Simulation summary

tetragonal ordered EuS0.5Te0.5 (#123), +2% strain applied along the [100] axis by DFT (PBEsol) => magnetization M 3.5 μB/atom
monoclinic Au1 Lu1 S1 Se1 (#12) by HSE06 hybrid DFT => calculated band gap 1.9 eV
tetragonal Cu1 O4 Rb1 W1 (#82), (001) biaxial strain, ε = -1.5% by r2SCAN meta-GGA => volume per atom 18 A^3/atom
tetragonal Os1 Pt3 Si4 Y2 (#115) by r2SCAN+rVV10 => formation energy per atom -1.1 eV/atom
monoclinic C7H8S (#4), at 4 GPa by HSE06+BSE => E_b^exc of the direct-exciton ground state 0.723 eV, refractive index at 589 nm including excitonic effects 2.000
monoclinic Pt1 S4 Zr1 (#13) by TASK => calculated band gap 1.5 eV
monoclinic Ba1 Ca1 La1 Sr1 Te4 (#10) by rSCAN => density of electronic states g(E) within roughly 0.2 eV on either side of the Fermi level 0.339 states/eV per atom
monoclinic Bi1 S6 Sb1 Sc2 (#8), at the lattice parameters of Sc2BiSbSe6 by rVV10 => electron effective mass m* 0.52 m₀
MgCd4O5 (I4/m) by DFT (PBEsol) => density of electronic states g(E) within roughly 0.2 eV on either side of the Fermi level 0.138 states/eV per atom
tetragonal Br1 Cs2 I1 O8 (#119) by DD-r2SCANH => calculated band gap 7.2 eV
stolzite (lead tungstate), +1% strain applied along the [001] axis by HSEsol => calculated band gap 4.5 eV [experiment: unstrained PbWO4 (I41/a): optical gap 4.2 eV (room-temperature reflectance maximum)]
IF5 (Cmc21), +3% biaxial strain in the (001) plane by rev-vdW-DF2 => energy difference ΔE with respect to the unstrained lattice 1.261 meV atom⁻¹, mean in-plane stress σ_∥ (positive = tensile) 0.387 GPa
orthorhombic Al1 In6 P1 Sb6 (#44), at the lattice parameters of Ga6AlPSb6 by HSE06 hybrid DFT => calculated E_g (direct) 0.504 eV
Ca2NCl (R-3m) by TPSS => electron effective mass m* 0.59 m₀
La5Nb2O12 (C2/m), +2.25% uniaxial strain along [100], other dimensions held by HSE06 hybrid DFT => calculated band gap 0.0 eV
tetragonal Ag4 Al1 Zn5 (#123) by MS-B86bl (remark: doubtful) => density of electronic states g(E) within roughly 0.2 eV on either side of the Fermi level 0.264 states/eV per atom
tetragonal Ca1 Ga3 Zn1 (#119) by DFT-LDA => density of electronic states g(E) within roughly 0.2 eV on either side of the Fermi level 0.191 states/eV per atom
L12 FePt3 (#221), at 2.5 GPa by DFT (PBEsol) (remark: not the ground state) => calculated band gap 0.0 eV
trigonal Bi1 I6 K1 Mg1 (#149), (0001) biaxial strain, ε = +1.5% by HSE06 hybrid DFT => calculated band gap 3.6 eV
tetragonal Ca1 Co1 Ni1 Si2 (#119) by PET-OMat-S (machine-learned potential) => C44 78.42 GPa, Voigt-Reuss-Hill Poisson ratio ν_VRH 0.263, longitudinal wave speed c_L in a polycrystal 6.243 km/s, polycrystalline transverse sound velocity 3.542 km/s, θ_D from the mean sound velocity 473.9 K
orthorhombic copper(I) dicyanamide (CuC2N3) (#63), strained +2.4% in shear between [001] and [100] by HSE06+D3(BJ) => strong optical absorption onset E_onset at 10 μm⁻¹ 3.872 eV, reflectance at 589 nm 13.18 %, refractive index n (λ = 589 nm) 2.140, k at 589 nm 0.000, refractive index n (λ = 193 nm) 2.176, k at 193 nm 1.335
tetragonal Fe1 Mn1 Se2 (#115), +3% axial strain along [001] at fixed cross-section by HSE06+D3(BJ) => calculated band gap 0.0 eV
cubic Rh3 Ti1 (#221), (110) biaxial strain, ε = +3.6% by SCAN (remark: doubtful: the k-mesh, or the interpolation on it, may be too coarse) => density of electronic states g(E) within roughly 0.2 eV on either side of the Fermi level 0.943 states/eV per atom
half-Heusler TbPtSb by BEEF-vdW => formation energy per atom -1.1 eV/atom